1. MoCdF₆ (#148), on the lattice of MgMoF6: HSE06 hybrid DFT (remark: doubtful) calculated band-gap energy 2.23 eV
2. SnGeBi₄Te₈ (#12): DFT-LDA calculated band-gap energy 0.53 eV
3. CoTa₇ (#229): r2SCAN-L calculated band-gap energy 0.00 eV
4. CsCdSb (P63mc): HSE06 hybrid DFT calculated band-gap energy 0.37 eV
5. Hg5SeTe4 (I-4m2), +1.8% shear strain between [001] and [110]: HSE06 hybrid DFT calculated band-gap energy 0.00 eV
6. Na2Hg2CaBi2 (R-3m), +1% biaxial strain in the (0001) plane: HSE06 hybrid DFT calculated band-gap energy 0.00 eV
7. Al₂WCo₂ (#139): MVS calculated band-gap energy 0.00 eV
8. C18H12As4 (P-1): HSE06+D3(BJ) (remark: doubtful: the cells may differ in a second way, such as a distortion that only some of them made, so their differences needn't come from the stated change) calculated band-gap energy 1.77 eV
9. IrNb (#123): GW (G0W0@PBEsol) calculated band-gap energy 0.00 eV [observed: IrNb (phase not stated): band gap 0 eV (a metal, no gap)]
10. C₄H₄Cl₂HgN₂O (#14), at 4.5 GPa: r2SCAN+D3(BJ) calculated band-gap energy 2.77 eV
11. Pb₂InYO₇ (#74), on the lattice of YInRu2O7: HSEsol calculated band-gap energy 2.19 eV
12. ordered AlAs₀.₇₅Sb₀.₂₅ (#160), +2% uniaxial strain along [0001]: HSE06 hybrid DFT calculated band-gap energy 1.16 eV
13. Ga₂BaP₂O₇ (#155): HSE06 hybrid DFT (remark: doubtful: the cell's symmetry or starting geometry may have kept it from a lower structure) calculated band-gap energy 4.47 eV
14. TeO₃ (#167): TPSSh calculated band-gap energy 2.49 eV [observed: band gap 3.25 eV (VF3-type rhombohedral (phase I, beta-TeO3), powder)]
15. B₁₀N₈AsP (#21): r2SCAN meta-GGA calculated band-gap energy 0.52 eV
16. Ni₁₂Pt₃Mn (#123), on the lattice of MnCo3Ni12: DFT (PBEsol) calculated band-gap energy 0.00 eV
17. Cs2SiH6 (Fm-3m), +2% uniaxial strain along [001], other dimensions held: HSE06 hybrid DFT calculated band-gap energy 3.34 eV
18. W₃NbS₃Se₅ (#156), +2% biaxial strain in the (0001) plane, other dimensions held: HSE06+D3(BJ) calculated band-gap energy 0.00 eV
19. MoWTa₂Se₈ (#187), +1.6% uniaxial strain along [11-20]: HSE06+D3(BJ) calculated band-gap energy 0.00 eV
20. NiCo₂Fe (#119): PBEsol+DMFT calculated band-gap energy 0.00 eV
21. wurtz-kesterite ZnAg₂SiS₄, +1.5% uniaxial strain along [010]: SCAN0 calculated band-gap energy 3.87 eV [observed: unstrained ZnAg2SiS4 (Pc): optical gap 3.28 eV]
22. Mo4Au3O12 (Im-3), +2% biaxial strain in the (001) plane, other dimensions held: r2SCAN meta-GGA calculated band-gap energy 0.00 eV
23. VTe₃ (#63), at 1 GPa: rev-vdW-DF2 calculated band-gap energy 0.00 eV
24. Ca2Co2SiN (Immm), -0.5% biaxial strain in the (010) plane: MS1 calculated band-gap energy 0.00 eV